When Cd3Mg3S4Se2 (C2/m) is calculated with HSE06 hybrid DFT, the density is 4.847 g/cm³, the mean distance to the nearest neighbour is 2.646 Å, the lattice constant a is 16.70 Å, the lattice constant b is 3.826 Å, the lattice constant c is 7.674 Å and the β of the conventional cell is 103.3 °. We ran r2SCAN meta-GGA on C15 TiCo2 (Fd-3m) and found that its bulk modulus is 228 GPa. When FeN (iron mononitride) (I4/mmm) is calculated with r2SCAN meta-GGA, the bulk modulus is 197 GPa. When FeN (P63/mmc) is measured, the bulk modulus is 185 GPa (single crystal, single-crystal synchrotron XRD in a diamond anvil cell). We ran r2SCAN meta-GGA on CaPt3Si2 (P6/mmm) (remark: doubtful: two programs disagree under PBEsol) and found that its elastic constant C11 is 207.4 GPa and its elastic constant C33 is 350.9 GPa. We ran DFT (PBEsol) on PbCdSn4S6 (P2/m) and found that its formation energy is -0.47 eV/atom. We ran DFT-LDA on ordered FeS0.25Te0.75 (P4mm) (ε_biax = +4.5% in the (001) plane) and found that its magnetic moment is 0.57 μB/atom. We ran PET-OMAD-S (machine-learned potential) on ZrScZn4 (P63mc) and found that its formation energy is -0.33 eV/atom. We ran DFT (PBEsol) on Sc4NiPd2Zn (R-3m) and found that its elastic constant C33 is 173.9 GPa, its elastic constant C44 is 28.37 GPa, its Poisson's ratio (Hill average) is 0.360, its longitudinal speed of sound in a polycrystal is 5.006 km/s, its transverse speed of sound in a polycrystal is 2.339 km/s and its elastic Debye temperature is 304.6 K. We ran PET-MAD-S 1.6 (machine-learned potential) on Nb2AlW12 (I4/m) ([110]–[001] shear strain: +1.5%) and found that its energy relative to the unstrained cell is 1.227 meV/atom and its shear stress is 1.669 GPa. When Hf3Si2 (P4/mbm) is calculated with r2SCAN meta-GGA, the bulk modulus is 150 GPa. When KAuS2O8 (P-1) is calculated with evGW0@PBEsol, the calculated smallest direct gap is 5.249 eV. We ran HSEsol on ordered NbW0.5Mo0.5 (Fm-3m) and found that its calculated band gap is 0.00 eV. When NiSi (nickel monosilicide) (C2/m) is calculated with HSE06 hybrid DFT, the density of states within about 0.2 eV of the Fermi level is 0.218 states/eV per atom. When NaTlMnH6 (F-43m) is calculated with DFT (PBEsol) (remark: not the ground state), the magnetic moment is 0.33 μB/atom. When Ni5CuGa4 (P4/mmm) (ε_biax = -2.4% in the (001) plane) is calculated with PET-OMAD-S (machine-learned potential), the energy relative to the unstrained cell is 2.421 meV/atom and the mean in-plane stress, positive in tension is -0.982 GPa. When In4P2BiSb (Pmm2) (-0.5% [100] uniaxial strain) is calculated with DFT (PBEsol), the volume is 30.2 Å³/atom. We ran optPBE-vdW on Ba2HfBiO6 (P-1) and found that its calculated band gap is 0.00 eV. When inverse perovskite lithium strontium hydride is calculated with SCAN, the formation energy is -0.61 eV/atom. We ran DFT (PBEsol) on Na2AlH5 (P4/mmm) (+3.6% biaxial strain in the (110) plane) and found that its calculated smallest direct gap is 1.853 eV. We ran HISS on Ti2Re2S7Te (Pm) and found that its calculated band gap is 0.00 eV. When Pt2In3 (P-3m1) (-3% uniaxial strain along [0001]) is calculated with vdW-DF-cx, the density of states within about 0.2 eV of the Fermi level is 0.251 states/eV per atom and the uniaxial stress, positive in tension is -4.576 GPa. We ran DFT-LDA on Sc2PdAu (P4/mmm) (remark: doubtful: it includes the strain energy of another functional's geometry) and found that its formation energy is -0.85 eV/atom. We ran r2SCAN+D3(BJ) on TaNbPtS6 (Cm) and found that its formation energy is -0.93 eV/atom. We ran r2SCAN meta-GGA on Ru4CoPtAl6 (P4/mmm) (ε_biax = +1% in the (001) plane) and found that its strain normal to the (001) plane is -0.774 %.